First-principles data

Li₂Nb₄O₁₁ [No. 12] was studied in DFT-PBEsol, where its volume per atom equals 13.7 A^3/atom. ordered AuIn₁.₂₅Ga₀.₇₅ [No. 215] was studied in MACE-MPA-0 (machine-learned potential), where its polycrystalline shear modulus in the Voigt-Reuss-Hill approximation equals 14.06 GPa, its Hill-averaged Young's modulus equals 38.97 GPa, its elastic stiffness c11 equals 73.81 GPa, its elastic stiffness c12 equals 48.55 GPa, its elastic stiffness c44 equals 15.10 GPa and its ν_VRH equals 0.386. Within DFT-PBEsol, MgZnAsF [P3m1] (remark: without LO-TO splitting) is found to have an ω_max(Γ) of 401 cm⁻¹. ordered Mg₂Sn₀.₅Ge₀.₅ [No. 123] was studied in revPBE, where its ΔEf equals -0.20 eV atom⁻¹. Within DFT-PBEsol, ordered Mg₀.₂Cd₀.₈Ag [No. 123] is found to have an average DOS within approximately ±0.2 eV of the Fermi level of 0.248 states/eV per atom. Within Stillinger-Weber (force field), CdZnSSe [R3m] (-1% biaxial strain in the (0001) plane) is found to have a minimum optical phonon frequency ω_min at the Γ point (imaginary modes negative) of 93.89 cm⁻¹. Within DFT-PBEsol, InBPAs [No. 25] is found to have a ΔEf of 0.12 eV atom⁻¹. Within r²SCAN+D3(BJ), rock-salt copper iodide (remark: doubtful) is found to have an average DOS within approximately ±0.2 eV of the Fermi level of 0.138 states/eV per atom. Within AM05, chromium monosilicide [No. 216] is found to have a volume per atom of 19.6 A^3/atom. Measurements on CrSi (P213) find a volume of 12.33 Å³/atom (diffraction). CoPt2NiAl4 [Amm2] (+3% biaxial strain in the (001) plane) was studied in PET-OMat-S (machine-learned potential), where its volume per atom equals 13.8 A^3/atom. V₆CoNi [No. 200] (+2% strain applied along the [001] axis) was studied in PET-OMat-S (machine-learned potential), where its volume per atom equals 12.8 A^3/atom. CuMnSb [No. 119] (biaxially strained by +2.25% in the (110) plane) was studied in DFT-PBEsol, where its average DOS within approximately ±0.4 eV of the Fermi level equals 0.402 states/eV per atom, its largest atomic spin magnetic moment equals 3.765 Bohr magnetons, its strain energy per atom equals 4.603 meV per atom and its mean biaxial stress (tension positive) equals 2.077 GPa. Experimentally, CuMnSb (F-43m) has an ordered moment of 3.9 μB (for Mn, at a low temperature, by neutron diffraction, on a powder and a single crystal).